Within hybrid DFT (HSE06), wurtzite ZnO in P63mc is found to have a heat of formation of -1.5 eV per atom. When it is measured, the formation enthalpy is -350.5 kJ/mol (hexagonal, 298 K).

Within MS2, Cs3Sb2Br9 in P-3m1 is found to have a unit-cell parameter a of 7.994 angstrom and a c lattice constant of 9.796 angstrom. Experimentally, it has a = 7.902, c = 9.712 Å (layered vacancy-ordered perovskite, 300 K, powder XRD).

Within rev-vdW-DF2, LiSn₂As₂ in No. 166 is found to have a cell volume per atom of 24 Å^3/atom.

InCl₃ in No. 12 was studied in r²SCANh, where its heat of formation equals -1.4 eV per atom. Experiment gives InCl3 (C2/m) a formation enthalpy of -128.5 kcal/mol (298 K).

Within hybrid DFT (HSE06), rhombohedral CsGeBr₃ is found to have a calculated smallest valence-to-conduction band separation at the same k-point of 2.12 eV.

Within r²SCAN with independent particles and HSE06's gap, where absorption reaches 1 per μm, tetragonal CaWO₄ (structure relaxed at the r²SCAN level) is found to have a calculated opt. band gap of 5.89 eV.

Within PBE0, BaCuB₂O₅ in No. 5 is found to have a calculated smallest valence-to-conduction band separation at the same k-point of 5.05 eV.

Bi12GeO20 in I23 was studied in MS2, where its cell volume per atom equals 16 Å^3/atom. Experiment gives Bi12GeO20 (I23) a volume of 15.82 Å³/atom (diffraction).

Within hybrid DFT (HSE06), LiV₃O₈ in No. 11 is found to have a calculated VBM–CBM gap of 3.0 eV.

Within r²SCAN+rVV10, L21 Ru₂TiSi is found to have a unit-cell parameter a of 5.947 angstrom. When it is measured, a = 5.96 Å (L2_1, powder, XRD Rietveld refinement).

Pr₂Te₄O₁₁ in No. 15 was studied in PBE+D3, where its heat of formation equals -1.8 eV per atom.

Within revPBE+D3, Fe₂As in No. 129 is found to have a bulk elastic modulus of 169 GPa. Experiment gives Fe2As (P4/nmm) a bulk modulus of 168.6 GPa (high-pressure synchrotron X-ray diffraction).

Within r²SCAN+rVV10, Re2C in P63/mmc is found to have a bulk elastic modulus of 434 GPa. In the lab, it shows a bulk modulus of 375 GPa (single crystal, single-crystal XRD under compression).

Within r²SCAN, at 300 K with vibrations, Ta₂AlC MAX phase in No. 194 is found to have a cell volume per atom of 14 Å^3/atom.

Hf₅Sn₃ in No. 193 was studied in hybrid DFT (HSE06), where its heat of formation equals -0.5 eV per atom.

Within revPBE, Y₅Pb₃ in No. 193 is found to have a heat of formation of -0.6 eV per atom. Experimentally, Y5Pb3 (P63/mcm) has a formation enthalpy of -518.4 kJ/mol (high-temperature direct synthesis calorimetry).

Within optB88-vdW, L12 ZrRh₃ is found to have a heat of formation of -0.7 eV per atom.

Ba₂YCu₄O₈ in No. 65 was studied in vdW-DF2, where its calculated VBM–CBM gap equals 0.0 eV.

Within r²SCAN+D4, Ba₂TbNbO₆ in No. 87 is found to have a cell volume per atom of 15 Å^3/atom. As measured, Ba2TbNbO6 (I4/m) has a volume of 15.19 Å³/atom (diffraction).

Within AM05, BaMn₂P₂ in No. 139 is found to have a cell volume per atom of 18 Å^3/atom. As measured, BaMn2P2 (I4/mmm) has a volume of 21.29 Å³/atom (diffraction).

L12 ScRh₃ was studied in r²SCAN0, where its unit-cell parameter a equals 3.867 angstrom. In experiments on ScRh3 (Pm-3m), a = 3.909 Å (diffraction).

Within LAK, scheelite HfGeO₄ is found to have a cell volume per atom of 11 Å^3/atom. As measured, HfGeO4 (I41/a) has a volume of 10.34 Å³/atom (diffraction).

Within RPBE, Zr2Co in I4/mcm is found to have a spin magnetic moment of Zr of 0.00 μ_B and a spin magnetic moment of Co of 0.00 μ_B.

Sb2O5 in C2/c was studied in DFT (LDA), where its calculated VBM–CBM gap equals 0.8 eV. As measured, Sb2O5 (phase not stated) has a band gap of 3.0 eV (anodic passive film on the metal).

defect stannite HgIn₂Te₄ was studied in DFT (r2SCAN), where its cohesive energy equals 2.45 eV per atom.

monoclinic EuPO₄ was studied in r²SCANh, where its bulk elastic modulus equals 128 GPa. When EuPO4 (P21/c) is measured, the bulk modulus is 127 GPa (polycrystal).

Within OFR2, hexagonal Fe₂P is found to have a spin magnetic moment of Fe of 2.22 μ_B. When it is measured, the ordered moment is 1.7 μB (single crystal, for Fe, 77 K, polarized neutron diffraction at liquid-nitrogen temperature).

Mg₃Sb₂ in No. 164 was studied in vdW-DF-cx, where its unit-cell parameter a equals 4.563 angstrom and its c lattice constant equals 7.226 angstrom. In experiments on it, a = 4.582, c = 7.243 Å (La2O3 type, alpha form).

Within hybrid DFT (HSE06), Bi₃O₄Cl in No. 15 is found to have a calculated smallest valence-to-conduction band separation at the same k-point of 3.71 eV.

rock-salt VO in No. 225 was studied in MS2, where its heat of formation equals -2.1 eV per atom. Experiment gives VO (Fm-3m) a formation enthalpy of -432 kJ/mol (298 K).

K2Si2O5 in Cc was studied in DFT (PBEsol), where its cell volume per atom equals 15 Å^3/atom. In the lab, K2Si2O5 (Cc) shows a volume of 15.15 Å³/atom (150 K, diffraction).

Within BLYP, C in Fd-3m is found to have an elastic constant C33 of 1024 GPa, an elastic constant C44 of 529 GPa and an elastic constant C66 of 529 GPa. Experimentally, it has a C44 of 576 GPa (cubic, single crystal).